Simulation summary

compound  symmetry  theory  result  expt.
Mg2Zr5O12  P1  r²SCAN  calculated band-gap energy 4.52 eV  -
LuIr2Ga  Cmcm  r²SCAN  formation enthalpy -0.69 eV atom⁻¹  -
BiThGeTaO8  I-4  r²SCAN  magnetic moment 0.00 μ_B/atom  -
Cs4GeSi3  Cc  r²SCAN  magnetic moment 0.00 μ_B/atom  -
RbNaTe  P4/nmm  GGA-PBE  density 3.41 g/cc; energy relative to competing phases -35 meV atom⁻¹; energy of cohesion 2.43 eV atom⁻¹  -
NiSe  P63/mmc  r²SCAN  density 7.05 g/cc; energy relative to competing phases 29 meV atom⁻¹; energy of cohesion 3.91 eV atom⁻¹  NiSe (phase not stated): density = 7.2 g/cm³ (300 K), cohesive energy = 3.77 eV per atom (heats of formation)
Mn2Mo3O8  R3m  r²SCAN+U+rVV10  formation enthalpy -1.87 eV atom⁻¹  -
NaLi2Cl3  P21/c  GGA-PBEsol  formation enthalpy -1.83 eV atom⁻¹  -
Bi2MgO6 (magnesium bismuthate)  P4_2/mnm  HSE06 with spin-orbit coupling  minimum direct gap minus fundamental gap from HSE06 with spin-orbit coupling 0.00 eV; HSE06 band gap reduction due to spin-orbit coupling -0.05 eV  -
Ag2ScVS4  C2/m  r²SCAN  calculated direct gap Eg^dir 0.55 eV  -
CdNi4Mn7F24  P312  r²SCAN+U  calculated direct gap Eg^dir 3.06 eV  -
Fe2GeS4 (iron germanium sulfide)  Pmn2_1  r²SCAN  max. atomic moment 3.17 μ_B; saturation magnetization 0.00 T; energetic preference for ferromagnetism over the lowest-lying alternative ordering -128 meV per magnetic atom  Fe2GeS4 (phase not stated): ordered moment = 3.6 μB (for Fe, 4.2 K, Fe II site)
AcRu2As2  I4/mmm  r²SCAN+rVV10  modulus of rigidity (G) 56.9 GPa; E 147 GPa  -
SrRu2Ge2  I4/mmm  r²SCAN  formation enthalpy -0.55 eV atom⁻¹  -
SrCu2O4  Fmmm  r²SCAN  density 4.75 g/cc; energy relative to competing phases 24 meV atom⁻¹; energy of cohesion 4.44 eV atom⁻¹  -
ScOCl (scandium oxychloride)  Pmmn  HSE06+D3  calculated direct gap Eg^dir 6.02 eV; density 2.97 g/cc; energy relative to competing phases 21 meV atom⁻¹  -
Sr2FeO3Cl  P4/nmm  r²SCAN+U  calculated band-gap energy 2.85 eV  -
CaYAlO4 (CALYO)  I4mm  r²SCAN  density 4.67 g/cc; energy relative to competing phases 16 meV atom⁻¹; energy of cohesion 6.53 eV atom⁻¹  -
RhTe3  Pnnm  r²SCAN+rVV10  density 7.83 g/cc; energy of cohesion 3.71 eV atom⁻¹; Fermi-level density of states 0.061 per eV per atom  -
Mn3Pd4Pb  P4/mmm  r²SCAN  mean atomic volume 16.0 Å³ per atom  -
NpOF3  R3m  r²SCAN+D4  formation enthalpy -3.57 eV atom⁻¹  -
NiAs-type CoSb  P63/mmc  r²SCAN  mean atomic volume 16.7 Å³ per atom  volume = 17.03 Å³/atom (diffraction)
K2CuHgI5  Cc  r²SCAN+rVV10  formation enthalpy -0.89 eV atom⁻¹  -
Ta3ReS6  Pm  r²SCAN  magnetic moment 0.00 μ_B/atom  -